Calculated properties

crystal & symmetry & system & observed & theory & calculated band gap [eV] \\
\hline
Mg$_2$ZnO$_3$ & No. 9 & +1.2% (001) biaxial strain & - & DD-r²SCANH & 5.66 \\
Rb$_2$Cu$_2$HfS$_4$ & No. 21 & - & - & HLE17 & 3.09 \\
BaRh$_2$Sn & No. 166 & uniaxially strained by -1.5% along [0001] & - & DFT-r2SCAN & 0.00 \\
SrScPO & Pmc21 & - & - & r²SCANh & 2.23 \\
α-Ti & P63/mmc & -1.2% biaxial strain in the (10-10) plane & unstrained Ti (P63/mmc): band gap 0 eV (a metal, no gap) & DFT-HSE06 & 0.00 \\
HfTaMo4 & Cmmm & on the lattice of TiTaMo4 & - & DFT-HSE06 & 0.00 \\
SrCa$_2$PbTeSe$_3$ & No. 6 & - & - & r²SCAN50+SOC & 4.52 \\
IrCo$_7$ & No. 225 & - & - & DFT-PBEsol & 0.00 \\